Calculated properties

Ga2AlAs2Sb in Imm2 (uniaxial ε_[100] = -2.25%, ε⊥ = 0) was studied in DFT (r2SCAN) (remark: without LO-TO splitting), where its highest phonon wavenumber at q = 0 (without LO–TO splitting) equals 372 cm^-1. Within DFT (PBE), Zn3SeTe2 in P6_3mc (remark: without LO-TO splitting) is found to have a highest phonon wavenumber at q = 0 (without LO–TO splitting) of 219 cm^-1. Ge3Si in P-3m1 (+0.8% uniaxial strain along [0001]) was studied in GFN1-xTB (tight binding) (remark: without LO-TO splitting), where its highest phonon wavenumber at q = 0 (without LO–TO splitting) equals 321 cm^-1. Within BLYP, Ru (remark: without LO-TO splitting) is found to have a highest phonon wavenumber at q = 0 (without LO–TO splitting) of 235 cm^-1. AgPdSn in I4/mmm was studied in PET-OMat-S (machine-learned potential) (remark: without LO-TO splitting), where its highest phonon wavenumber at q = 0 (without LO–TO splitting) equals 177 cm^-1. ordered SrZr0.5Ti0.5O3 in I4/m was studied in DFT (PBEsol) (remark: without LO-TO splitting), where its highest phonon wavenumber at q = 0 (without LO–TO splitting) equals 807 cm^-1. Within MACE-MPA-0 (machine-learned potential), HfMn in P-6m2 (remark: not the ground state; doubtful: it relaxed to a cell whose proportions differ from the given one's by over 8%; without LO-TO splitting) is found to have a highest phonon wavenumber at q = 0 (without LO–TO splitting) of 109 cm^-1. Within GFN1-xTB (tight binding), TiMoS2Se2 in P-6m2 (remark: without LO-TO splitting) is found to have a highest phonon wavenumber at q = 0 (without LO–TO splitting) of 344 cm^-1. Within MACE-MPA-0 (machine-learned potential), Ge7S2Se5 in R-3m (remark: without LO-TO splitting) is found to have a highest phonon wavenumber at q = 0 (without LO–TO splitting) of 217 cm^-1. Within DFT (PBE), NaCl-type RbI (remark: without LO-TO splitting) is found to have a highest phonon wavenumber at q = 0 (without LO–TO splitting) of 65 cm^-1. Measurements on RbI (Fm-3m) find a highest zone-centre phonon of 76 cm⁻¹ (film, far-infrared transmission). Within DFT (r2SCAN), In2AlSb3 in I-4m2 (biaxially strained by +0.5% in the (001) plane) (remark: without LO-TO splitting) is found to have a highest phonon wavenumber at q = 0 (without LO–TO splitting) of 307 cm^-1. Within Tersoff (force field), hexagonal-diamond Ge (biaxially strained by -3% in the (0001) plane) (remark: without LO-TO splitting) is found to have a highest phonon wavenumber at q = 0 (without LO–TO splitting) of 356 cm^-1. Measurements on unstrained Ge (4-layer polytype, P63/mmc) find a highest zone-centre phonon of 299 cm⁻¹ (powder, Raman).